First-principles data

With DFT (r2SCAN), we obtain for TiMoN₂ (Cc) (+1.5% (100) biaxial strain, out-of-plane dimension fixed) an average distance from each atom to its closest neighbor of 2.153 Å, a shortest N–neighbor distance in the first coordination shell of 2.132 Å and a longest center-to-vertex distance in the N coordination polyhedron of 2.254 Å. Calculations on KScHf2O6 (Amm2) with DFT (r2SCAN) (remark: doubtful: it includes the strain energy of another functional's geometry) yield a ΔE_f of -3.44 eV/atom. Calculations on vacancy-ordered double perovskite Rb₂PtCl₆ (Fm3̄m) with DFT-PBEsol yield a ρ of 3.980 g/cm³, an average distance from each atom to its closest neighbor of 2.581 Å, a cell parameter a of 9.884 Å and an average of the 12 shortest interatomic distances from the Rb site of 3.498 Å. Measurements on it find a density of 3.94 g/cm³ (290.65 K) and a = 9.9 Å (K2PtCl6 type (J1_1)). With DFT-PBE, we obtain for MgNi₃O₄ (R3̄m) a net magnetization of 0.00 Bohr magnetons per atom. With DFT-PBE, we obtain for Ga₃Al₃AsP₅ (P1) (under 1 GPa) an atomic volume of 21.0 Å³ per atom. With DFT (r2SCAN), we obtain for MgIn₂S₄ (Fd3̄m) an atomic volume of 22.5 Å³ per atom. When it is measured, the volume is 21.80 Å³/atom (diffraction). Calculations on CuO₄I (I4̄2m) (with the lattice vectors of AgO₄I) with PBE+D3(BJ) (remark: doubtful) yield a DOS near E_F (about ±0.2 eV) of 0.223 states/eV per atom. Calculations on MgZn₅O₆ (Cm) (uniaxial strain ∥ [100]: -1.2%) with DFT-PBE yield a calculated band gap E_g of 1.11 eV. Calculations on Mo₂VReS₈ (Pmm2) ((010) biaxial strain, ε = +2.4%) with DFT (LDA) yield a DOS near E_F (about ±0.4 eV) of 0.367 states/eV per atom. With DFT-PBEsol, we obtain for Ca₄FeTaO₈ (Cmmm) an atomic volume of 12.2 Å³ per atom. With DFT-PBE, we obtain for TiTaRuCu (F4̄3m) (under 2 GPa) a DOS near E_F (about ±0.2 eV) of 0.791 states/eV per atom and a mean magnitude of the group velocity on the Fermi surface of 2.643 10⁵ m/s. Calculations on TlCuTiN₂ (P4̄m2) with BLYP yield a DOS near E_F (about ±0.2 eV) of 0.263 states/eV per atom. Calculations on Cu₃CSe (Pmmm) (uniaxial strain ∥ [100]: +1.5%) with DFT-PBE yield an atomic volume of 14.0 Å³ per atom. With PET-OMat-S (machine-learned potential), we obtain for BaTiO₃ (Pm3̄m) (with the lattice vectors of BaTaO₃) a bulk modulus B_0 of 117 GPa. In experiments on unstrained BaTiO3 (cubic perovskite, Pm-3m), the bulk modulus is 200 GPa. With PET-MAD-S 1.6 (machine-learned potential), we obtain for TiTaNb₅Ru₇ (Amm2) a ΔE_f of -0.36 eV/atom. Calculations on CsRbSCl₆ (P4₂/mmc) with WC yield a configurational energy (F4̄3m ordering taken as zero) of -0.565 meV atom⁻¹. Calculations on ZrTiO₄ (Cmmm) with hybrid DFT (HSE06) yield a calculated band gap E_g of 3.59 eV. As measured, ZrTiO4 (alloy, Pbcn) has a band gap of 3.65 eV (diffuse reflectance at room temperature). Calculations on Ga₅AlP₆ (Cm) with DFT-PBE yield a hole effective mass (harmonic mean over directions) of 0.238 mₑ. With DFT-PBEsol, we obtain for InAl3N4 (Cm) (-1.5% uniaxial strain along [010]) an elastic strain energy of 2.251 meV atom⁻¹ and a uniaxial tensile stress (negative in compression) of -4.059 GPa. Calculations on Li₄Cd₂CS₂ (P4/mmm) with DFT-PBE yield an atomic volume of 15.9 Å³ per atom. With DFT (r2SCAN), we obtain for TaVN₂ (P3m1) a DOS near E_F (about ±0.2 eV) of 0.337 states/eV per atom and a mean magnitude of the group velocity on the Fermi surface of 2.872 10⁵ m/s. With MACE-MPA-0 (machine-learned potential), we obtain for Hf₃Zr₂N₅ (I4/mmm) an atomic volume of 11.9 Å³ per atom. Calculations on Cs₂PbSnBr₅Cl (Amm2) with PBE+D3 yield a calculated band gap E_g of 0.92 eV. Calculations on Cd₂Hg₂SeTe₃ (R3m) ((0001) biaxial strain, ε = -0.75%) with DFT-PBE yield an elastic strain energy of 0.788 meV atom⁻¹ and an average in-plane stress (σ_xx + σ_yy)/2 (tensile > 0) of -0.477 GPa.